{"compound": "Sb4Ta2O11", "space_group": "P-1, triclinic", "method": "SevenNet-0 (machine-learned potential)", "B0 [GPa]": 42}
{"compound": "rock-salt PbS", "method": "AM05", "volume per atom [Å³ per atom]": 26.0, "experiment": "volume = 26.06 Å³/atom (250 K, diffraction)"}